First-principles data

DFT-LDA predicts that monoclinic HfSi₃O₈ (C2/m) has a volume of 9 Å³ per atom.
DFT (PBE) predicts that Na2MoO4 (Fd-3m) has a volume of 14 Å³ per atom. In the lab, it shows a volume of 13.50 Å³/atom (298 K, diffraction).